TaRh3 (space group P63/mmc) / hybrid DFT (HSE06) / calculated band gap 0.0 eV
ordered VMo0.5W0.5 (space group Pmmm) / HSEsol / calculated band gap 0.0 eV
TiMoSi2C4 (space group P3m1) / optB88-vdW / calculated band gap 0.0 eV
HfZrSnS6 (space group R3) / DFT-LDA / calculated band gap 0.3 eV
BaMoO4 (space group Cmcm), on the lattice of SrMoO4 / GW (G₀W₀@PBEsol) / calculated band gap 6.1 eV; vs experiment: unstrained BaMoO4 (scheelite, I41/a): optical gap 4.5 eV (powder, ball-milled 5 h at 500 rpm, crystallite size 24 nm, UV-Vis absorption)
BaHOCl (space group P63mc) / HISS+SOC / calculated band gap 6.9 eV
LaNi4Cu (space group F-43m) / LDA (VWN) / calculated band gap 0.0 eV; vs experiment: LaNi4Cu (Haucke compound, P6/mmm): band gap 0 eV (a metal, no gap)
ZrNbAl4 (space group F-43m) / DFT (r2SCAN) / calculated band gap 0.0 eV
scheelite-type zirconium silicate, (001)-plane biaxial strain: +2.4% / DFT (r2SCAN) / calculated band gap 4.5 eV; vs experiment: unstrained ZrSiO4 (amorphous): band gap 6.0 eV
HfIrAs (space group F-43m), in the unit cell of TiIrAs / hybrid DFT (HSE06) / calculated band gap 1.1 eV
NbMoB2 (space group Amm2) / HSE03 / calculated band gap 0.0 eV
AlPt (space group P4/mmm) / AM05 / calculated band gap 0.0 eV; vs experiment: AlPt (cubic chiral B20 (FeSi type), P213): band gap 0 eV (metallic, no gap)
CsRbTl2Hg2S4 (space group P2) / Hartree-Fock / calculated band gap 7.2 eV
AuGaS2 (space group P42/m) / DFT (PBEsol) / calculated band gap 2.6 eV
tungsten ditelluride (space group R3m) / hybrid DFT (HSE06) / calculated band gap 1.4 eV; vs experiment: WTe2 (1T'): band gap 0.06 eV (monolayer, film, epitaxial, approximate, spin-orbit gap, STS and ARPES)
lithium iodide (space group P-3m1), uniaxial [1-100] strain of -1% / DD-r2SCANH / calculated band gap 6.7 eV; vs experiment: unstrained LiI (rock salt, Fm-3m): band gap 6.1 eV (mostly low-temperature values)
KH2SI (space group Pmma) / mBEEF / calculated band gap 4.5 eV
Nb2Mo3 (space group C2/m) / hybrid DFT (HSE06) / calculated band gap 0.0 eV
TaRh2 (space group Cmmm) / HSEsol+SOC / calculated band gap 0.0 eV
tetragonal lanthanum vanadate / hybrid DFT (HSE06) / calculated band gap 4.5 eV; vs experiment: LaVO4 (monoclinic monazite, P21/c): band gap 3.4 eV (powder, 300 K, diffuse reflectance)
GeSi4C5 (space group I-4m2) / DFT (r2SCAN) / calculated band gap 1.7 eV
Hg3S2Se (space group P31m) / r2SCAN0 / calculated band gap 1.0 eV
Ca3CdO4 (space group Pmmm), -1.5% biaxial strain in the (001) plane / DFT (r2SCAN) / calculated band gap 2.9 eV
HgCu4 (space group I4/m) / hybrid DFT (HSE06) / calculated band gap 0.0 eV
SrHfP2O8 (space group P-3) / DFT (PBEsol) / calculated band gap 4.2 eV
AlGeTe (space group R-3m) / r2SCAN0 / calculated band gap 1.9 eV
Sr2AgAuNi2Si4 (space group C222) / DFT (r2SCAN) / calculated band gap 0.0 eV
Cs4TlI4Cl (space group I4) / hybrid DFT (HSE06) / calculated band gap 4.6 eV
NbIr3 (space group P63/mmc), on the lattice of WIr3 / DFT (PBEsol) / calculated band gap 0.0 eV
YAuO2 (space group R-3m) / B1WC / calculated band gap 3.7 eV
L10 AuCu (space group P4/mmm), -2.4% uniaxial strain along [001] / DFT-LDA / calculated band gap 0.0 eV
La3As2Se (space group Immm) / LAK / calculated band gap 0.0 eV